First-principles data

1. CoSnNi$_6$ (space group P4/mmm): SOGGA reflectance at 589 nm 66.72 %, real part of the complex refractive index at 589 nm 2.244, imaginary refractive index (589 nm) 4.056, real part of the complex refractive index at 193 nm 1.278, imaginary refractive index (193 nm) 2.030
2. CS2 (space group P42/mnm), +2.25% biaxial strain in the (001) plane: LDA calculated E$_g$^dir 2.611 eV
3. K$_2$SeCl$_2$Br$_4$ (space group I4/m): MACE-MPA-0+D3(BJ) (machine-learned potential) (remark: without LO-TO splitting) highest phonon wavenumber at q = 0 (without LO–TO splitting) 243 cm^-1
4. SeS (space group P1): PBEsol+D3(BJ) (remark: doubtful) directionally averaged hole effective mass (harmonic mean) 0.784 m0
5. PtCo$_3$ (space group Pm-3m), fixed PtCu$_3$ cell: PBEsol total magnetic moment per atom 1.42 μB per atom
6. Nb$_3$VTe$_8$ (space group P-6m2): LDA (remark: doubtful) E$_f$ -0.42 eV per atom
7. C$_5$H$_6$IN$_3$O$_2$ (space group P2$_1$2$_1$2$_1$): r2SCAN+D3(BJ) (remark: doubtful) directionally averaged hole effective mass (harmonic mean) 7.586 m0
8. Ti2Co5NiAl4 (space group I4/mmm): HSE12s mean atomic volume 11.8 Å³ per atom
9. RbK2Yb3S6 (space group C2/m): SevenNet-l3i5 (machine-learned potential) K$_0$ 32 GPa
10. Pb$_4$Sn$_3$Se$_2$Te$_5$ (space group R3m): N12 (remark: doubtful: it includes the strain energy of another functional's geometry) E$_f$ -0.33 eV per atom
11. GdCo$_2$Ge$_2$ (space group I4/mmm): PBEsol+SOC total magnetic moment per atom 0.00 μB per atom
12. Ba$_2$CuAsBi (space group Cmc2$_1$): MACE-MPA-0 (machine-learned potential) (remark: without LO-TO splitting) highest phonon wavenumber at q = 0 (without LO–TO splitting) 202 cm^-1
13. Nb$_2$MoO$_8$ (space group Cmm2): PBEsol+U mean atomic volume 13.9 Å³ per atom
14. MgZrPd$_2$ (space group I-4m2): EAM (force field) frequency of the highest optical mode at Γ in the computed cell 297.6 cm^-1
15. Ag$_{12}$AuSb$_3$ (space group Fmm2): PET-MAD-S 1.6 (machine-learned potential) (remark: without LO-TO splitting) highest phonon wavenumber at q = 0 (without LO–TO splitting) 143 cm^-1
16. HgPb$_3$S$_3$Se (space group R3m): WC (remark: doubtful: it includes the strain energy of another functional's geometry) E$_f$ -0.51 eV per atom
17. ScPb$_2$TaO$_6$ (space group P2$_1$/c): PBEsol (remark: without LO-TO splitting) highest phonon wavenumber at q = 0 (without LO–TO splitting) 798 cm^-1 [experiment: ScPb2TaO6 (Fm-3m): highest zone-centre phonon = 830 cm⁻¹ (Raman scattering)]
18. MgBe3Se4 (space group P-43m), -1.5% biaxial strain in the (001) plane: TASK directionally averaged hole effective mass (harmonic mean) 0.513 m0
19. Tl$_2$CdTe$_2$ (space group P2$_1$/m): HSE06 calculated E$_g$^dir 0.480 eV
20. HfRh2P2 (space group P-3m1): PET-OMat-S (machine-learned potential) G$_{Hill}$ 64.01 GPa, E$_{VRH}$ 171.5 GPa, elastic constant C$_{11}$ 250.0 GPa, elastic constant C$_{12}$ 144.8 GPa, elastic constant C$_{13}$ 140.6 GPa, elastic constant C$_{33}$ 254.1 GPa
21. Rb$_3$TlNa$_2$Li$_2$Te$_4$ (space group Fmm2): PET-OMat-S (machine-learned potential) E$_f$ -0.92 eV per atom
22. Ir2CuAl (space group P4/mmm): PET-OMat-S (machine-learned potential) lowest ω$_{opt}$(Γ) (< 0 if imaginary) 71.92 cm^-1
23. C$_4$H$_{14}$I$_2$CoN$_2$O$_6$ (space group P2$_1$/c): PET-OMat-S (machine-learned potential) (remark: without LO-TO splitting) highest phonon wavenumber at q = 0 (without LO–TO splitting) 3534 cm^-1
24. Cs2MnF6 (space group P-3m1), +1% biaxial strain in the (0001) plane: HSE06 calculated band gap 5.43 eV